[PBE+D3] Al₆GaN₇ [R3m], at p = 20 GPa: average volume per atom = 10 Å³ per atom
[PBE] PtPdNi2Si4 [Pm], +2% biaxial strain in the (001) plane: average volume per atom = 14 Å³ per atom
[MACE-MPA-0 (machine-learned potential)] ordered Ge₀.₄Si₀.₆ [Cm], at p = 3 GPa: average volume per atom = 21 Å³ per atom
[rev-vdW-DF2] VWSe₂Te₂ [P6̄m2]: average volume per atom = 23 Å³ per atom
[PBE+D3(BJ)] ReMoS₃Se [P3m1], [11̄00] axis strained uniaxially by +1.5%: average volume per atom = 18 Å³ per atom
[LDA] rock-salt CsF [Fm-3m]: average volume per atom = 24 Å³ per atom [expt.: volume = 27.11 Å³/atom (diffraction)]
[PBE] ZrSiC2 [P63mc]: average volume per atom = 13 Å³ per atom
[CHGNet 0.3.0 (machine-learned potential)] SiGe [Cm], -0.8% biaxial strain in the (001) plane: average volume per atom = 22 Å³ per atom
[SevenNet-l3i5 (machine-learned potential)] MoNbCSi [R3m]: average volume per atom = 14 Å³ per atom
[revPBE] LaAgO3 [Pm-3m]: average volume per atom = 14 Å³ per atom
[PBE] SnSc₃C [Pm3̄m]: average volume per atom = 19 Å³ per atom
[revPBE+U] MoMgPb₂O₆ [C2/m]: average volume per atom = 13 Å³ per atom
[PET-MAD-S 1.6 (machine-learned potential)] alpha-PbO2-type SnO₂ [Pbcn], -2% equibiaxial strain in (010): average volume per atom = 12 Å³ per atom [expt.: unstrained SnO2 (P42/mnm): volume = 11.97 Å³/atom (diffraction)]
[EAM (force field)] Ni₆WTa [P6̄m2], -2.4% equibiaxial strain in (0001): average volume per atom = 11 Å³ per atom
[LDA] AlScYN₃ [Imm2], [001] axis strained uniaxially by +2.4%: average volume per atom = 11 Å³ per atom
[MACE-MPA-0 (machine-learned potential)] Nb₂YLaO₈ [C2], +1.5% equibiaxial strain in (010): average volume per atom = 14 Å³ per atom